First-principles data

1. Au1 Mg3 Rh4 (I4₁/amd): r2SCAN D(E) averaged from about 0.4 eV below to about 0.4 eV above E_F 0.807 states/eV per atom, relative energy vs. P4/mmm ordering -10.42 meV atom⁻¹
2. Pb2CdSnTe4 (Imma), Imma order with 46% unlike pairs: PBEsol (remark: doubtful) D(E) averaged from about 0.4 eV below to about 0.4 eV above E_F 0.175 states/eV per atom
3. As6 Ca4 Cu8 Ge1 Pb1 (I4̄2m): vdW-DF D(E) averaged from about 0.4 eV below to about 0.4 eV above E_F 0.275 states/eV per atom
4. Co1 Mn5 Pt6 (Cmmm): r2SCAN D(E) averaged from about 0.4 eV below to about 0.4 eV above E_F 0.494 states/eV per atom, degree of spin polarisation around E_F -4.50 %, maximum site-projected spin moment 3.975 μB
5. Hf2 Mo2 N7 Ti3 (R3m): BEEF-vdW D(E) averaged from about 0.4 eV below to about 0.4 eV above E_F 0.487 states/eV per atom
6. Hf1 Mn1 Pd1 (I4mm): LDA D(E) averaged from about 0.4 eV below to about 0.4 eV above E_F 0.748 states/eV per atom, maximum site-projected spin moment 2.908 μB
7. Nb1 Pt2 S8 Ti1 (C2/m): HSE12 D(E) averaged from about 0.4 eV below to about 0.4 eV above E_F 0.186 states/eV per atom
8. In2AlN2P (P3m1): LAK D(E) averaged from about 0.4 eV below to about 0.4 eV above E_F 0.040 states/eV per atom
9. dicobalt boride (Co₂B) (Pnma): PBEsol D(E) averaged from about 0.4 eV below to about 0.4 eV above E_F 0.991 states/eV per atom, degree of spin polarisation around E_F -21.14 %, maximum site-projected spin moment 0.914 μB, energy relative to the I4/mcm phase 50.24 meV atom⁻¹ [observed: Co2B (I4/mcm): ordered moment = 0.81 μB (single crystal, for Co, magnetometry)]
10. Al1 In5 N4 P2 (P3m1), -2% [112̄0] uniaxial strain: r2SCAN D(E) averaged from about 0.4 eV below to about 0.4 eV above E_F 0.082 states/eV per atom, energy relative to the unstrained structure 2.264 meV atom⁻¹, uniaxial stress (tension positive) -2.041 GPa
11. Nb6C5P (P-31m): LDA D(E) averaged from about 0.4 eV below to about 0.4 eV above E_F 0.488 states/eV per atom
12. Ag4 Se8 Sn3 (R3̄m), -1.6% biaxial strain parallel to (112̄0): LDA D(E) averaged from about 0.4 eV below to about 0.4 eV above E_F 0.321 states/eV per atom
13. Co6 Mn5 Si1 (Immm), +4.5% biaxial strain parallel to (001): PBEsol (remark: doubtful) D(E) averaged from about 0.4 eV below to about 0.4 eV above E_F 0.782 states/eV per atom, energy relative to the unstrained structure 54.07 meV atom⁻¹
14. Hg1 Pb1 Sn2 Te4 (Imma), Imma ordering, 62% unlike pairs: r2SCAN D(E) averaged from about 0.4 eV below to about 0.4 eV above E_F 0.325 states/eV per atom, relative energy vs. P2/m ordering 1.613 meV atom⁻¹
15. Bi3 La6 P1 Se2 (C2/m): HSE06 D(E) averaged from about 0.4 eV below to about 0.4 eV above E_F 0.305 states/eV per atom
16. C6 Hf2 Zr7 (P1): PBEsol D(E) averaged from about 0.4 eV below to about 0.4 eV above E_F 0.514 states/eV per atom
17. Co3PdSe4S4 (C2/m): rVV10 D(E) averaged from about 0.4 eV below to about 0.4 eV above E_F 0.709 states/eV per atom
18. germanium antimonide (GeSb) (Pmna), with the lattice vectors of SnSb: r2SCAN+SOC (remark: doubtful) D(E) averaged from about 0.4 eV below to about 0.4 eV above E_F 0.515 states/eV per atom
19. As2 In6 N1 P1 Sb2 (Cm): r2SCAN+SOC D(E) averaged from about 0.4 eV below to about 0.4 eV above E_F 0.115 states/eV per atom
20. Fe17 La2 (R3̄m): PBEsol D(E) averaged from about 0.4 eV below to about 0.4 eV above E_F 1.425 states/eV per atom, degree of spin polarisation around E_F -5.32 %, maximum site-projected spin moment 2.443 μB
21. Cu1 Ga1 Hf1 (Pnma), with the lattice vectors of HfCuSi: r2SCAN D(E) averaged from about 0.4 eV below to about 0.4 eV above E_F 0.494 states/eV per atom
22. Ga1 Ge2 Ni9 (I4/mmm), I4/mmm ordering, 67% unlike pairs: r2SCAN D(E) averaged from about 0.4 eV below to about 0.4 eV above E_F 0.629 states/eV per atom, degree of spin polarisation around E_F -31.10 %, maximum site-projected spin moment 0.212 μB, relative energy vs. P4/mmm ordering 0.509 meV atom⁻¹
23. As1 Ga2 Sb1 (P6̄m2), with the lattice vectors of Al₂SbAs: r2SCAN D(E) averaged from about 0.4 eV below to about 0.4 eV above E_F 0.383 states/eV per atom
24. Cr4ZrSe8 (P-3m1), no spin: r2SCAN-L D(E) averaged from about 0.4 eV below to about 0.4 eV above E_F 1.295 states/eV per atom